{"compound": "Ca2 In8 Pd1", "space_group": "P4/mmm", "method": "r2SCAN", "shear elastic modulus [GPa]": 26, "elastic modulus [GPa]": 67}
{"compound": "Nb2 Ru3 Ta1", "space_group": "Pmma", "method": "r2SCAN", "bulk modulus K [GPa]": 251}
{"compound": "Ce1 In6 Pd2 Sn1", "space_group": "I4/mmm", "system": "(001) surface", "method": "RPBE", "RPBE adsorption energy of CO [eV]": -0.86, "RPBE adsorption energy of COOH [eV]": -0.90, "DFT-RPBE adsorption energy of CO relative to that of COOH [eV]": 0.04}
{"compound": "Ag16 Cd8 Ir1 O32 Si7", "space_group": "P1", "method": "r2SCAN", "shear elastic modulus [GPa]": 14, "elastic modulus [GPa]": 39}
{"compound": "tetragonal spinel lithium zinc niobate", "method": "HSE06", "computed minimum vertical gap between the valence and conduction bands [eV]": 4.75}
{"compound": "Mn3Ga", "space_group": "I4/mmm", "system": "(112) surface", "method": "RPBE", "remark": "relaxed again to a volume 8% smaller than its try's", "adsorption energy of atomic hydrogen at the GGA-RPBE level [eV]": -0.60, "adsorption energy of atomic nitrogen at the GGA-RPBE level [eV]": -0.85, "difference in energy of adsorption (H minus N) at the GGA-RPBE level [eV]": 0.251}
{"compound": "Ca3CoRhO6", "space_group": "C2/c", "method": "r2SCAN+U", "atomic volume [Å3/atom]": 11.9}
{"compound": "Sn5S6", "space_group": "C2/m", "system": "(110) surface", "method": "r2SCAN", "adsorption energy of the undissociated H2O molecule with the r²SCAN meta-GGA [eV]": -0.35}
{"compound": "Cd1 Cu2 Se1 Sn1 Te3", "space_group": "Cm", "method": "r2SCAN+rVV10", "volumetric mass density [g/cm3]": 6.02, "energy relative to competing phases [meV/atom]": 25, "atomization energy per atom [eV/atom]": 3.19}
{"compound": "ordered Sc0.25Ga0.75N", "space_group": "Cm", "system": "H in an interstitial position", "method": "r2SCAN, against HSE06's band edges", "donor ionization energy [eV]": 0.65, "deepest defect level measured from the nearest band edge [eV]": 0.65, "acceptor CTL w.r.t. VBM [eV]": 2.74, "E_f(H_i⁺, E_F = E_VBM) [eV]": -0.87}
{"compound": "Co1 Ni3 Si4", "space_group": "Pm", "method": "r2SCAN", "elongation ratio of the Wulff shape": 1.08, "flatness of the Wulff construction": 1.12, "fraction of the Wulff shape covered by the predominant {hkl} family [%]": 24.7, "average surface energy γ_avg of the Wulff particle [J m⁻²]": 2.02, "ΔE_f (5 nm particle) [eV/atom]": -0.280, "ECS sphericity": 0.94}
{"compound": "1T'-TaTe2", "space_group": "C2/m", "measured": "volume = 26.32 Å³/atom (diffraction)", "method": "r2SCAN+rVV10", "atomic volume [Å3/atom]": 26.7}
{"compound": "N7 Ti8", "space_group": "Fm-3m", "method": "r2SCAN", "computed band gap [eV]": 0.00}
{"compound": "Al2 Pd5 Th1", "space_group": "I4/mmm", "method": "r2SCAN", "γ (most stable face and termination) [J m⁻²]": 1.22, "work function of the most stable termination of the lowest-energy surface [eV]": 3.54}
{"compound": "tetraarsenic trisulfide (As4S3)", "space_group": "R-3m", "method": "r2SCAN+D4", "shear elastic modulus [GPa]": 22, "elastic modulus [GPa]": 54}
{"compound": "trifluorobromomethane (CBrF3)", "space_group": "P2_1/c", "method": "r2SCAN+rVV10", "bulk modulus K [GPa]": 9}